Calculated properties

crystal  space group  case  functional  remark  IP [eV]  measured
SnGeSe2S2  -  ultrathin sheet  LAK  -  6.37  -
HfSSe  C2/m  sheet, 3 layers  PBE+D3(BJ)  -  5.66  -
rhombohedral MgCdS2  No. 166  (11-20)-oriented surface, film thickness 15.2 Å  LAK  -  5.43  -
monoclinic Si2GeN4  No. 11  (010)-oriented surface, film thickness 5.9 Å  PBE0@PBE  -  7.38  -
Ga3AlAs2P2  Cm  (010) surface, 9.8 Å film  DFT (PBEsol)  -  5.22  -
rhombohedral Li2NbBiO6  No. 148  (11-20)-oriented surface, film thickness 10.4 Å  DFT (PBEsol)  -  7.17  -
geikielite (magnesium metatitanate)  No. 148  (0001)-oriented surface, film thickness 13.9 Å  DFT (PBEsol)  -  5.93  -
antifluorite magnesium stannide  -  (110)-oriented surface, film thickness 14.3 Å  r2SCAN meta-GGA  -  3.86  -
AlBN2  -  (010)-oriented film, thickness: approx. 10 Å, indexing: ordered cell, substitution: Sc for outermost Al  DFT (PBE)  -  3.44  -
monoclinic BaNCSCl  No. 11  (010)-oriented surface, film thickness 4.6 Å  r2SCAN meta-GGA  -  6.70  -
r-boron nitride  -  ultrathin sheet, 3 layers thick  HSE06 hybrid DFT  doubtful  6.68  -
SnSSe  -  neutral tin vacancy defect (VSn) (next to 2 S and 4 Se) in a sheet, 27-atom simulation cell  HSE06 hybrid DFT  doubtful  6.41  -
InGaAl2N4  Cm  (010) surface, 8.1 Å film  DFT (PBEsol)  -  5.53  -
tetragonal HfTiO4 (hafnium titanate)  No. 119  (100)-oriented surface, film thickness 5.9 Å  LDA+U  -  6.81  -
orthorhombic Li2SiO3 (lithium metasilicate)  No. 36  (110)-oriented surface, film thickness 9.2 Å  r2SCAN meta-GGA  -  7.12  -
monoclinic NbMoS4  No. 8  ultrathin sheet, layer count 1  DFT (PBE)  -  6.02  -
MoSSe  Cm  sheet, 3 layers  r2SCAN+rVV10  doubtful  5.40  -
2H β-gallium(II) selenide  -  ultrathin sheet, 2 layers thick  DFT-LDA  -  5.65  GaSe (P-6m2): ionisation energy = 5.4 eV (ultraviolet photoemission in ultrahigh vacuum)
monoclinic Ge4Si  No. 12  (001)-oriented surface, slab thickness 16.5 Å, H-passivated  DFT (PBEsol)  -  4.56  -
CuPt-ordered InGaSb2  -  (11-20)-oriented surface, film thickness 6.8 Å  DFT (PBE)  -  4.61  -
orthorhombic SnSiO4  No. 65  (010)-oriented surface, film thickness 16.1 Å  DFT (PBEsol)  -  7.19  -
orthorhombic SrCu2O3  No. 65  (100)-oriented surface, film thickness 7.8 Å  r2SCAN meta-GGA  -  4.31  -
trigonal Ge2SbAuTe5  No. 156  (11-20)-oriented surface, film thickness 4.2 Å  DFT-LDA  -  4.54  -
stishovite (silicon dioxide)  No. 136  (001)-oriented surface, film thickness 6.7 Å  r2SCAN meta-GGA  -  7.14  SiO2 (amorphous): ionisation energy = 9.4 eV